First-principles data

Q: What does DFT-PBEsol give for In₂GaP₃ [Imm2] (uniaxially strained by -2.4% along [001], zero transverse strain)?
A: The calculated smallest direct gap is 0.972 eV.

Task: estimate the B3LYP result for Ge4SSe3 [Pm] (at 2 GPa).
Answer: calculated smallest direct gap 1.929 eV

Q: What does GW (G0W0@PBE) give for Ge2ZrSnO6 [R3m] (+2% biaxial strain in the (10-10) plane)?
A: The calculated smallest direct gap is 4.450 eV.

Task: estimate the DFT (r2SCAN) result for MgCd4Zn3O8 [Pm] (-1.2% uniaxial strain along [001]).
Answer: calculated smallest direct gap 0.698 eV

Q: What does DFT-PBEsol give for Hf₄Sn₂SiGeO₁₆ [P4̄m2] (uniaxial [110] strain of +1.6%)?
A: The calculated smallest direct gap is 3.283 eV.

Task: estimate the HSE03 result for Ga2AlN3 [P63mc].
Answer: calculated smallest direct gap 3.806 eV
As measured, Ga2AlN3 (alloy, P63mc) has a band gap of 4.09 eV (film, photoluminescence peak).

Task: estimate the HSE06@PBE result for norsethite BaMgC₂O₆ [R3̄m] ((101̄0) in-plane biaxial strain of +2.25%, no out-of-plane cell relaxation).
Answer: calculated smallest direct gap 6.231 eV

Task: estimate the DFT-PBE result for hexagonal BaCl₂ (uniaxial [0001] strain of -1%).
Answer: calculated smallest direct gap 4.538 eV

Task: estimate the PBE0@PBE result for Ge₂Si [I4̄m2] ((110) in-plane biaxial strain of +1%).
Answer: calculated smallest direct gap 1.647 eV

Task: estimate the hybrid DFT (HSE06) result for YGe2SbTe5 [P3m1].
Answer: calculated smallest direct gap 0.807 eV

Task: estimate the HSE06@PBE result for Cs₂AgYCl₆ [Fm3̄m].
Answer: calculated smallest direct gap 5.851 eV

Task: estimate the rev-vdW-DF2 result for HfSnSe₄ [P3̄m1].
Answer: calculated smallest direct gap 0.898 eV

Task: estimate the HSE06@PBE result for matlockite-type LaOCl ((100) in-plane biaxial strain of +1.5%).
Answer: calculated smallest direct gap 6.475 eV

Task: estimate the PBE+D3(BJ) result for ordered In₀.₇₅Ga₀.₂₅Se [P3m1].
Answer: calculated smallest direct gap 0.263 eV

Task: estimate the PBE0 result for Al₂NP [R3m] (uniaxial [112̄0] strain of +1%).
Answer: calculated smallest direct gap 0.821 eV

Q: What does GW (G0W0@PBEsol) give for anatase-type ZrO₂ [I4₁/amd] (uniaxial [001] strain of +1.5%)?
A: The calculated smallest direct gap is 6.050 eV.
In experiments on unstrained ZrO2 (monoclinic, P21/c), the smallest direct gap is 5.3 eV (electron energy loss spectroscopy).